Calculated properties

HSE06 predicts that tin tantalum niobium oxide (SnTaNbO6) (space group #8) has a V/N of 15.1 Å3/atom.
r2SCAN predicts that SnCdAg2STe3 (space group #8) (-2% uniaxial deformation along [010]) has a longest S–neighbour distance in the first coordination sphere of 2.598 Å and an average transverse strain of 0.707 %.
PBEsol predicts that SnCu2STeSe (space group #4) (remark: without LO-TO splitting) has a highest optical phonon frequency at Γ of 289 cm^-1.
GFN1-xTB (tight binding) gives SnSi3 (space group Cm) (+1.5% biaxial strain in the (001) plane) a lowest optical-branch frequency at the BZ center (negative for an imaginary mode) of 41.95 cm^-1.
TM gives SeTe2 (space group #1) (under biaxial strain of -0.5% in the (001) plane) a calculated smallest direct gap of 0.753 eV.
MS-B86bl gives the Pt-Ni-Cu-Ru compound Pt2Ni2CuRu3 (space group #69) (under biaxial strain of -1% in the (001) plane) a density of states N(E) averaged over approximately E_F ± 0.2 eV of 1.395 states/eV per atom.
HISS+SOC predicts that BaMgPd2Al2 (space group P-3m1) has a V/N of 22.3 Å3/atom.
r2SCAN gives the Sr-Ir-Ru compound Sr4IrRu (space group #123) (remark: doubtful: the cell and its end members may not have kept one structure) an alloy formation enthalpy from the Fm-3m parent compounds Sr2Ir and Sr2Ru of -3.741 meV/atom.
PBEsol predicts that Cu3BiS4 (space group I-42m) has a formation enthalpy of -0.25 eV atom⁻¹.
PBEsol gives ZrCaP2O8 (space group #12) (remark: without LO-TO splitting) a highest optical phonon frequency at Γ of 1191 cm^-1.
LDA predicts that ZnSb (space group P-1) has a V/N of 24.4 Å3/atom. In the lab, ZnSb (Pbca) shows a volume of 24.41 Å³/atom (diffraction).
r2SCAN gives wurtzite cadmium selenide (space group #186) (under biaxial strain of +1.6% in the (11-20) plane) a lowest optical-branch frequency at the BZ center (negative for an imaginary mode) of 34.93 cm^-1, a lattice thermal conductivity at 300 K, averaged over x, y and z of 8.579 W/m·K, a κ_L perpendicular to c at 300 K of 8.280 W/m·K, a κ_L,c(300 K) of 9.179 W/m·K and an orientation-averaged phonon thermal conductivity at 300 K for isotopically pure material of 8.799 W/m·K. Measurements on unstrained CdSe (hexagonal, P63mc) find a thermal conductivity of 6.9 W/(m K) (single crystal, along c). Measurements on unstrained CdSe (hexagonal, point group 6mm, P63mc) find a thermal conductivity of 6.2 W/(m K) (single crystal, in the basal plane, 293 K). Measurements on unstrained CdSe (wurtzite, P63mc) find a thermal conductivity of 0.09 W/(cm K), or 9 W/(m K) (300 K).
r2SCAN predicts that Cu3AsS4 (space group #215) has a lattice parameter along the a axis of 5.261 Å, a volumetric mass density of 4.491 g cm⁻³, a mean nearest-neighbor separation of 2.274 Å and an average nearest-neighbor distance around S (CN = 4) of 2.278 Å. In experiments on Cu3AsS4 (enargite, Pmn21), the density is 4.5 g/cm³ (specific gravity).
LDA predicts that lead tetrachloride (space group #121) has a calculated E_gap of 1.56 eV.
vdW-DF2 gives CaCd7O8 (space group P3m1) (remark: doubtful: the gap is so narrow that the bands may be inverted) an average electron effective mass of 0.07 m0.
r2SCAN predicts that cadmium indium bismuth oxide (Cd2InBiO6) (space group #146) has a formation enthalpy of -1.31 eV atom⁻¹.
r2SCAN predicts that the Pd-Cu-Zn compound PdCuZn (space group #107) has a formation enthalpy of -0.30 eV atom⁻¹.
r2SCAN gives orthorhombic bismuth metasilicate (space group #36) (under biaxial strain of -0.5% in the (100) plane) a V/N of 13.9 Å3/atom.
rVV10 predicts that TaF2Cl2 (space group P2/c) (at 4.5 GPa) (remark: without LO-TO splitting) has a highest optical phonon frequency at Γ of 495 cm^-1.
MACE-MPA-0 (machine-learned potential) gives PdAgO2 (space group Pmmm) (-2% biaxial strain in the (001) plane) a V/N of 13.7 Å3/atom.
TM gives the Hf-Sc-Pd-Au compound HfScPdAu3 (space group #44) a V/N of 17.6 Å3/atom.
r2SCAN gives Sr3SbBr3 (space group #221) a lowest optical-branch frequency at the BZ center (negative for an imaginary mode) of 42.07 cm^-1, a lattice thermal conductivity at 300 K, averaged over x, y and z of 2.079 W/m·K and an orientation-averaged phonon thermal conductivity at 300 K for isotopically pure material of 2.088 W/m·K.
PET-OMAD-S (machine-learned potential) gives sodium silver zirconium selenide (NaAg3ZrSe4) (space group #215) a V/N of 26.9 Å3/atom.
GFN1-xTB (tight binding) predicts that SiSn (space group #8) (at p = 3 GPa) (remark: doubtful: this method may have relaxed the cell to another structure than the given one; without LO-TO splitting) has a highest optical phonon frequency at Γ of 510 cm^-1.